DFT results

HSE06 run on hexagonal MnFeSi in P-62m, (10-10) facet, 21.8 Å thick (remark: doubtful: it includes the strain energy of another functional's geometry) finished: surface energy σ = 1.93 J/m²
WC run on TiTaNb2Co12 in R3m finished: density of electronic states g(E) within roughly 0.4 eV on either side of the Fermi level = 1.174 states/eV per atom
PBEsol run on rhombohedral LaCuO3, S_{O} defect, substituted fraction x = 1/24 finished: substitutional energy = 3.05 eV
LDA run on tetragonal Ta4RhCo in P4/mcc finished: density of electronic states g(E) within roughly 0.4 eV on either side of the Fermi level = 0.872 states/eV per atom
PBEsol run on tetragonal CuInSn2 in P4/mmm, neutral V_{In} defect, pure-element reservoirs, 32-atom supercell finished: E_f = 0.35 eV
PBEsol run on KV3O8 in P21/m, Ba substituting for K, 1 in 4 (remark: doubtful: the moment doesn't fit the electron count, so bands are partly filled on this k-mesh) finished: theoretical largest gap near E_F = 1.935 eV, theoretical energy gap between occupied and unoccupied states = 0.000 eV [experiment: undoped KV3O8 (P21/m): band gap 1.91 eV (powder, diffuse reflectance)]
WC run on monoclinic IrRu8 in C2/m finished: density of electronic states g(E) within roughly 0.4 eV on either side of the Fermi level = 1.029 states/eV per atom
PBEsol run on tetragonal LaTiSb2 in P4/nmm finished: K_0 = 76 GPa
v2-sregTM run on MnRuBi2P2 in Pm finished: magnetic moment = 0.53 μB per atom
HSE06 run on Ba2PdAu3Ga4 in P-4m2, neutral Ba vacancy, 30-atom cell, from the pure elements (remark: doubtful: it includes the strain energy of another functional's geometry) finished: E_f = 3.22 eV
r2SCAN run on trigonal Mg3HfCo8 in P3m1, Au_{Co} defect (site 2 of 4), substituted fraction x = 1/24 finished: density of electronic states g(E) within roughly 0.4 eV on either side of the Fermi level = 0.807 states/eV per atom, degree of spin polarisation around E_F = -53.65 %, net spin magnetic moment per cell = 33.12 μ_B, maximum local spin moment = 1.811 μ_B
PET-OMat-S (machine-learned potential) run on tetragonal MgCuZn2Se4 in I-42m finished: K_0 = 54 GPa